Simulation summary

[PBE] FeNi6 (C2/m): volume = 11.0 Å³/atom
[PET-OMat-S (machine-learned potential)] InGaAlN₃ (P2₁): volume = 12.6 Å³/atom
[PET-OMat-S (machine-learned potential)] Ga₃As₂Sb (Imm2): volume = 25.8 Å³/atom
[PBE] WAl₅ (P6₃22): volume = 15.5 Å³/atom
[rev-vdW-DF2] SnBiSbTe₄ (R3m): volume = 33.3 Å³/atom
[PBE] MgGeTi₂O₆ (R3): volume = 11.3 Å³/atom
[MACE-MPA-0+D3(BJ) (machine-learned potential)] InGaAs2 (Cm): volume = 25.9 Å³/atom
[PET-OMat-S+D3(BJ) (machine-learned potential)] Sc₃In₂GaN₆ (C2): volume = 11.5 Å³/atom
[r²SCAN] MgIn₂HfO₆ (P3̄m1): volume = 12.7 Å³/atom
[MACE-MPA-0 (machine-learned potential)] Ge₂SiN₄ (Pm): volume = 11.9 Å³/atom
[PBEsol] SnGeSe₂S₂ (C2): volume = 27.0 Å³/atom
[PBE] Y₂ScAlN₄ (Cm): volume = 12.7 Å³/atom
[SevenNet-l3i5 (machine-learned potential)] rhombohedral BiAlO₃: volume = 11.3 Å³/atom
[PBEsol] ZrWC2 (P-6m2): volume = 11.2 Å³/atom
[r²SCAN] HfTi₂Ta₂NbN₆ (Pmm2): volume = 10.5 Å³/atom
[GFN1-xTB (tight binding)] HfGeSi₄N₈ (Pm): volume = 12.2 Å³/atom
[PET-OMat-S (machine-learned potential)] Mg3Cd2BeZn2S8 (Cmm2): volume = 21.8 Å³/atom
[PBE+D3(BJ)] trigonal Te (P3121): volume = 32.7 Å³/atom; vs expt.: volume 33.94 Å³/atom (diffraction)
[GFN1-xTB (tight binding)] Si₃Ge₅ (P4̄3m): volume = 23.4 Å³/atom
[r²SCAN] AlIn₂GaAsP₃ (Cm): volume = 23.5 Å³/atom
[rev-vdW-DF2] BP (P6₃/mmc): volume = 16.0 Å³/atom; vs expt.: BP (F-43m): volume 11.68 Å³/atom (diffraction)
[PBE] YAuSn (P6₃mc): volume = 23.9 Å³/atom; vs expt.: volume 22.87 Å³/atom (diffraction)
[PBE] pyrite-type PtBi₂: volume = 26.6 Å³/atom; vs expt.: volume 25.08 Å³/atom (diffraction)
[r2SCAN+rVV10] YNiSb (F-43m): volume = 20.9 Å³/atom; vs expt.: volume 20.96 Å³/atom (diffraction)